Computed values

| Formula | Symmetry | Case | Method | Remark | Result | expt. |
|---|---|---|---|---|---|---|
| Ge$_2$N$_2$O | Imm2, #44 | uniaxial strain ε = -3% along [010] | DFT-PBE | - | V/N 14 Å3/atom | unstrained Ge2N2O (Cmc21): volume = 13.68 Å³/atom (diffraction) |
| AlB$_2$N$_3$ | Cmc2$_1$, #36 | +2.4% [010]/[001] shear strain | HSE06+D3(BJ) | - | calculated lowest direct bandgap 5.775 eV | - |
| Ga$_2$TeS | R$\bar{3}$m, #166 | - | DFT-PBEsol | - | Debye characteristic temperature from elastic data 229.9 K | - |
| cubic TiBaO$_3$ | - | ε = +2% along [001], all other strain components zero | DFT (LDA) | doubtful: the differences between the cells may be largely numerical noise or rounding | reciprocal of the direction-averaged inverse hole effective mass 1.095 mₑ | - |
| beta-VAg$_3$O$_4$ | - | - | DFT-r2SCAN | - | calculated lowest direct bandgap 1.127 eV | - |
| AlVO$_3$ | R32, #155 | uniaxial strain ε = +1% along [11$\bar{2}$0] | MACE-MPA-0 (machine-learned potential) | - | E(ε) − E(0) 0.668 meV atom⁻¹; tension-positive uniaxial stress 2.240 GPa | - |
| La$_2$O$_2$Te | I4/mmm, #139 | - | MACE-MPA-0 (machine-learned potential) | - | formation energy -3.2 eV/atom | - |
| MoAsBr | P$\bar{6}$m2, #187 | - | DFT-PBEsol | doubtful: it includes the strain energy of another functional's geometry | formation energy -0.1 eV/atom | - |
| Pd | Fm$\bar{3}$m, #225 | - | DFT-PBEsol | - | elastic stiffness constant C$_{44}$ 77.13 GPa | C44 = 71.37 GPa (single crystal, 293 K, ultrasonic) |
| InSc$_5$N$_6$ | C2/m, #12 | - | WC | - | calculated energy band gap 0.7 eV | - |
| WPbBa$_2$O$_6$ | I4/m, #87 | constrained to the Ba$_2$CaWO$_6$ lattice | DFT-PBEsol | - | ⟨d$_{NN}$⟩ 2.088 Å; mean distance between the lead site and the 6 closest atoms 2.373 Å | - |
| half-Heusler CoTiSb | F$\bar{4}$3m, #216 | under 6 GPa | r2SCAN+rVV10 | - | V/N 16 Å3/atom | - |
| TlAu$_2$Y | Fm$\bar{3}$m, #225 | - | DFT-r2SCAN | - | V/N 22 Å3/atom | - |
| InAlO3 | R3c | - | HSE06@PBE | - | calculated energy band gap 3.8 eV | - |
| Si | Ia$\bar{3}$, #206 | (001)-plane biaxial strain: +1.5% | DFT-PBE | - | frequency of the lowest Γ-point optical mode (negative values denote imaginary frequencies) 156.8 cm⁻¹ | - |
| In$_3$Ag$_5$Sb$_4$ | Pmm2, #25 | - | revPBE | - | DOS near E$_F$ (about ±0.4 eV) 0.368 states/eV per atom | - |
| Al$_2$MgS$_2$Se$_2$ | R$\bar{3}$m, #166 | (0001)-plane biaxial strain: -1.6% | SCAN | - | calculated energy band gap 2.8 eV | - |
| ZrScInC | P-6m2 | - | PET-MAD-S 1.6 (machine-learned potential) | - | V/N 18 Å3/atom | - |
| β-Mo$_2$ZrO$_8$ | - | uniaxial strain ε = +2% along [100] | DFT-PBE | - | distance from Zr to its farthest first-shell neighbor 2.386 Å; average Poisson strain -0.965 % | - |
| MoSSe | P-6m2 | +2% biaxial strain in the (0001) plane | DFT (LDA) | - | E(ε) − E(0) 11.26 meV atom⁻¹; direction-averaged in-plane stress σ$_{ip}$ (positive for tension) 4.955 GPa | - |
| B2 PtTi | - | - | DFT-r2SCAN | - | V/N 16 Å3/atom | volume = 16.26 Å³/atom (diffraction) |
| cubic ZrO$_2$ | - | under 6 GPa | GW (G₀W₀@PBE) | - | calculated lowest direct bandgap 5.197 eV | ZrO2 (monoclinic, P21/c) at ambient pressure: smallest direct gap = 5.3 eV (electron energy loss spectroscopy) |
| GaB$_5$N$_5$P | P3m1, #156 | (0001)-plane biaxial strain: -1.2% | DFT-PBE | - | lattice parameter a 2.746 Å; c-axis length 14.02 Å; D$_{calc}$ 4.077 g/cm^3; ⟨d$_{NN}$⟩ 1.619 Å; shortest bond length from P to its first coordination sphere 1.805 Å; distance from P to its farthest first-shell neighbor 1.973 Å | - |
| AuK$_2$As | Cmcm, #63 | (001)-plane biaxial strain: -1% | DFT-PBE | - | E(ε) − E(0) 0.833 meV atom⁻¹; direction-averaged in-plane stress σ$_{ip}$ (positive for tension) -0.479 GPa | - |
| In2BN2As | Imm2 | - | SCAN | - | DOS near E$_F$ (about ±0.2 eV) 0.015 states/eV per atom | - |
| Ba3Sn2TiO9 | P4/mmm | -0.8% biaxial strain in the (100) plane | DFT-r2SCAN | doubtful | reciprocal of the direction-averaged inverse hole effective mass 1.846 mₑ | - |
| Pb$_7$GeO$_8$ | Cm, #8 | - | rev-vdW-DF2 | - | V/N 19 Å3/atom | - |
| CuY$_2$O$_4$ | I4/mmm, #139 | - | DFT-PBEsol | - | formation energy -2.8 eV/atom | - |
| Ba2ZrTiO6 | P4/mmm | at 8 GPa | PBEsol+D3(BJ) | - | V/N 13 Å3/atom | - |
| SnSiO$_4$ | Cmmm, #65 | - | DFT-PBE | - | D$_{calc}$ 5.711 g/cm^3; ⟨d$_{NN}$⟩ 1.858 Å; lattice parameter a 6.331 Å; b-axis length 6.502 Å; c-axis length 2.978 Å; mean distance between the silicon site and the 6 closest atoms 1.850 Å | - |
| WSSe | - | two-dimensional (2D) nanosheet | optB88-vdW | doubtful | EA 3.6 eV | - |
| Ge$_2$SiN$_4$ | Cc, #9 | (001)-plane biaxial strain: -1.5% | DFT-PBEsol | - | direction-averaged in-plane stress σ$_{ip}$ (positive for tension) -6.972 GPa | - |